First-principles data

Q: What does r2SCAN give for a slab model of the (100) surface of As2 Ca1 Pd2 (~9 Å thick, indexed on the ordered crystal's axes) (remark: doubtful)?
A: The density of states within about 0.2 eV of the Fermi level is 0.402 states/eV per atom.

Q: What does HSEsol give for a sheet of BiSbSe3 (R3m) (2 layers)?
A: The calculated smallest direct gap is 0.696 eV.

Task: estimate the r2SCAN+rVV10 result for a freestanding sheet of Hf1 S10 Sn4 (C2/m, No. 12) (1L) (remark: doubtful: the k-mesh, or the interpolation on it, may be too coarse).
Answer: electron affinity 5.59 eV

Task: estimate the RPBE result for Mg1 O3 Zn2 (P-3m1, No. 164) (+3% biaxial strain in the (0001) plane ({111} of the parent cubic lattice)).
Answer: calculated widest gap near the Fermi level 2.010 eV and calculated gap between filled and empty levels 2.010 eV
As measured, Mg1 O3 Zn2 (alloy, P63mc) has a band gap of 3.99 eV (film, optical transmission).

Task: estimate the SevenNet-l3i5 (machine-learned potential) result for a Ge1 O4 Si1(1 0 0) slab (Pmn2<sub>1</sub>, No. 31) (6.9 Å thick film).
Answer: surface energy 2.11 J/m²

Q: What does PBEsol give for a Cd1 Cu2 Li1(10-10) slab (P6<sub>3</sub>/mmc, No. 194) (7.3 Å thick film)?
A: The density of states within about 0.2 eV of the Fermi level is 0.381 states/eV per atom.

Task: estimate the MACE-MPA-0 (machine-learned potential) result for a neutral interstitial H atom (H<sub>i</sub>) in hexagonal TaB<sub>2</sub> (24-site supercell, μ_Ta at the Ta-rich limit).
Answer: formation energy 1.43 eV

Task: estimate the revTPSS result for the (010) surface of In2Ga3As4Sb (Cm) (8.4 Å film).
Answer: electron affinity 3.91 eV

Q: What does r2SCAN give for α-Fe2O3 (R-3c)?
A: The volume is 10.3 Å³ per atom.
Experimentally, it has a volume of 10.09 Å³/atom (diffraction).

Q: What does PBE+D3(BJ) give for Hf2 S2 Se1 Te1 (P3m1, No. 156) (remark: doubtful)?
A: The density of states within about 0.4 eV of the Fermi level is 0.170 states/eV per atom.

Task: estimate the r2SCAN+rVV10 result for a freestanding sheet of Mo1 S4 Ta1.
Answer: density of states within about 0.4 eV of the Fermi level 0.425 states/eV per atom

Q: What does MACE-MPA-0 (machine-learned potential) give for Ba3 Si4 (P4<sub>2</sub>/mnm, No. 136)?
A: The formation energy is -0.42 eV per atom.
Measurements on Ba3 Si4 (P42/mnm) find a formation enthalpy of -354.9 kJ/mol (powder, Knudsen effusion vapour pressures).

Q: What does LDA give for a freestanding sheet of Ge1 Mg1 O4 Sn2 (Pm, No. 6) (N = 2 layers)?
A: The mean electron effective mass is 0.46 electron masses.

Q: What does PBE give for a C-on-N substitution (C<sub>N</sub>) in Al2 In1 N4 Y1 (P-42m, No. 111) (dopant: C, 6.25%)?
A: The net spin moment of the cell is 1 μB and the largest spin moment on one atom is 0.553 μB.

Task: estimate the PBE result for Al1 Mg1 (Pmma, No. 51).
Answer: density of states within about 0.4 eV of the Fermi level 0.398 states/eV per atom

Task: estimate the PBE result for a Pd1 Zn1(11-20) slab (R-3m, No. 166) (5.7 Å thick film).
Answer: work function 4.59 eV

Task: estimate the r2SCAN result for a monoclinic InGaO<sub>3</sub>(0 0 1) slab (5.9 Å thick film).
Answer: ionization potential 6.87 eV

Q: What does SCAN give for a (001) film of TiSi2 (about 9 Å thick, with Ta for the outermost Ti)?
A: The density of states within about 0.2 eV of the Fermi level is 0.581 states/eV per atom.

Q: What does PBEsol give for InGa4AlP6 (P3m1)?
A: The calculated widest gap near the Fermi level is 0.956 eV and the calculated gap between filled and empty levels is 0.956 eV.

Task: estimate the rev-vdW-DF2 result for neutral interstitial Mo (Mo<sub>i</sub>) in 2H-MoSe<sub>2</sub> (P6<sub>3</sub>/mmc, No. 194) (24-site supercell, μ_Se at the Se-rich limit).
Answer: formation energy 5.11 eV

Q: What does r2SCAN give for the (1 0 0) face of lautite (CuAsS) (11.4 Å thick film)?
A: The electron affinity is 4.15 eV.

Q: What does PBE give for a neutral O-site vacancy (V<sub>O</sub>) (next to 1 Mo) in Mo1 O6 W1 (P4mm, No. 99) (supercell size: 32 atoms, reference: pure elements)?
A: The formation energy is 2.85 eV.

Q: What does LDA give for a sheet of In3Se2S (Cm) (2 layers)?
A: The ionization potential is 5.80 eV.

Task: estimate the PBEsol result for Cs1 F2 K1 (P4/mmm, No. 123).
Answer: formation energy -2.65 eV per atom

Q: What does revPBE+D3(BJ) give for an Al3 As2 In2 P3(11-20) slab (R3m, No. 160) (4.0 Å thick film)?
A: The ionization potential is 5.46 eV.

Q: What does PBEsol give for a thortveitite-type Mg<sub>2</sub>As<sub>2</sub>O<sub>7</sub>(1 1 0) slab (10.2 Å thick film)?
A: The ionization potential is 7.67 eV.

Q: What does LDA give for Ni1 Sn1 (Pnma, No. 62) (remark: doubtful: it includes the strain energy of another functional's geometry)?
A: The formation energy is -0.27 eV per atom.
Experimentally, Ni1 Sn1 (phase not stated) has a formation enthalpy of -62.7 kJ/mol (298 K).

Q: What does WC give for C15 HfV2 (Fd-3m)?
A: The density of states within about 0.4 eV of the Fermi level is 2.069 states/eV per atom.

Task: estimate the PBEsol result for a Co1 Ni1 Si4(1 0 1) slab (P4/mmm, No. 123) (6.2 Å thick film).
Answer: mean distance to the nearest neighbour 2.274 Å, distance between the film's outermost nuclei 4.445 Å and shortest distance between two atoms 2.252 Å

Q: What does LAK give for a S1 Se1 Sn1(1 1 0) slab (Imma, No. 74) (5.3 Å thick film)?
A: The electron affinity is 4.51 eV.

Q: What does PBE+D3 give for a neutral Li-on-Hg antisite (Li<sub>Hg</sub>) in Bi1 Hg2 Li1 (Fm-3m, No. 225) (simulation box of 32 atoms)?
A: The density of states within about 0.4 eV of the Fermi level is 0.326 states/eV per atom.

Q: What does PET-OMAD-S+D3(BJ) (machine-learned potential) give for a freestanding sheet of Bi1 I2 Sb1 Se2 (Pmc2<sub>1</sub>, No. 26) (1L)?
A: The cleavage energy is 0.91 J/m².